Computed values

According to MACE-MPA-0+D3(BJ) (machine-learned potential), ilmenite CdSnO3 (+1% equibiaxial strain in (10-10)) has a volume of 13.4 Å³ per atom.
At the LDA level, the Pt-Ni-Al compound PtNi3Al4 [No. 123] (+0.8% equibiaxial strain in (001)) shows a volume of 12.0 Å³ per atom.
According to GGA-PBEsol, copper oxide (CuO) [No. 194] (pressurized to 2.5 GPa) has a volume of 11.7 Å³ per atom. As measured, CuO (C2/c) at ambient pressure has a volume of 10.11 Å³/atom (diffraction).
At the vdW-DF-cx level, MnNiP2S6 [No. 5] shows a volume of 18.9 Å³ per atom.
At the SCAN level, BaSrHfZrO6 [No. 10] (pressurized to 2 GPa) shows a volume of 14.1 Å³ per atom.
According to PET-OMat-S (machine-learned potential), hafnium zirconium titanium oxide (HfZr2TiO8) [No. 21] (-1% equibiaxial strain in (001)) has a volume of 13.6 Å³ per atom.
At the PW91 level, SiSn [No. 44] (+1.2% equibiaxial strain in (001)) shows a volume of 28.7 Å³ per atom.
At the GGA-PBEsol level, Ti3VO8 [C2/m] (-0.75% biaxial strain in the (100) plane) shows a volume of 10.1 Å³ per atom.